r2SCAN predicts that AsGa (space group P4<sub>2</sub>/mnm) (under biaxial strain of +3.6% in the (001) plane, other dimensions fixed) (remark: without LO-TO splitting) has a highest-frequency Γ mode without LO–TO splitting of 260 cm⁻¹. As measured, unstrained AsGa (F-43m) has a highest zone-centre phonon of 269.1 cm⁻¹ (polycrystal, 295 K, micro-Raman). r2SCAN predicts that stannite Cu<sub>2</sub>HgSiTe<sub>4</sub> (space group I-42m) has a unit-cell edge length a of 6.152 angstrom, a unit-cell parameter c of 11.84 angstrom, a density of 6.419 g/cc, an average nearest-neighbor distance of 2.596 angstrom, a shortest Hg–neighbor distance in the first coordination shell of 2.850 angstrom and a longest Hg bond length in the first coordination shell of 2.850 angstrom. In experiments on it, a = 6.092, c = 11.831 Å (tetragonal) and the density is 6.551 g/cm³ (stannite, 300 K, X-ray). PBEsol gives Hg3STeSe (space group Cc) a formation enthalpy of -0.18 eV atom⁻¹. PBEsol gives HfSi<sub>2</sub>TaW<sub>2</sub> (space group Fmm2) a V/N of 15.4 A^3/atom. LDA gives ordered Mg<sub>0.5</sub>Zn<sub>0.5</sub>O (space group R-3m) (uniaxial strain ∥ [0001]: -0.8%) a strain energy per atom of 0.541 meV atom⁻¹ and a uniaxial stress σ (positive in tension) of -2.345 GPa. PBEsol+DMFT predicts that IrPdSc<sub>2</sub> (space group Cmmm) has a largest screened d-shell local moment in the paramagnetic phase of 0.013 μB, a max. instantaneous d moment of 0.739 μB and an effective mass enhancement of 1.004. r2SCAN predicts that W2TiCuAl8 (space group P312) (remark: doubtful) has a phonon-limited in-plane resistivity ρ<sub>ab</sub> at 300 K of 125.9 μΩ-cm, a 300 K lattice-scattering resistivity along c of 144.9 μΩ-cm, a dimensionless electron–phonon coupling λ<sub>el</sub>-ph of 0.489 and an electron mean free path λ (300 K) of 2.717 nm. r2SCAN gives Co<sub>6</sub>GeSi<sub>2</sub>Zn<sub>3</sub> (space group Cmmm) (-2% (001) biaxial strain) an out-of-plane strain normal to (001) of 3.709 %. optPBE-vdW gives AlGeMn<sub>2</sub> (space group I4mm) (uniaxial strain ∥ [110]: -1%) a V/N of 13.7 A^3/atom. r2SCAN predicts that B11 AgTi (space group P4/nmm) (remark: doubtful) has a ⟨v<sub>F</sub>⟩ of 2.712 10⁵ m/s. vdW-DF-cx gives Sr2Si3GeO10 (space group P-1) (remark: doubtful: it includes the strain energy of another functional's geometry) a formation enthalpy of -2.82 eV atom⁻¹. r2SCAN predicts that Sr2ScNbO6 (space group Fm-3m) (remark: doubtful) has a harmonic average of the effective mass of holes over crystal directions of 1.303 m_0. r2SCAN-L predicts that Al<sub>4</sub>As<sub>2</sub>PSb (space group P-4m2) has a V/N of 23.6 A^3/atom. HSE06+BSE predicts that Ba2MgS2Br2 (space group I4/mmm) (-2% biaxial strain in the (100) plane) has a ground-state direct-exciton binding energy of 0.476 eV and a real part of the complex refractive index at 589 nm with excitonic effects of 2.189. r2SCAN predicts that LaAuAl6 (space group P4/mmm) has a D(E) averaged from about 0.2 eV below to about 0.2 eV above E<sub>F</sub> of 0.263 states/eV per atom. optB88-vdW predicts that InGaAl2Sb2As2 (space group Cm) has a D(E) averaged from about 0.4 eV below to about 0.4 eV above E<sub>F</sub> of 0.442 states/eV per atom.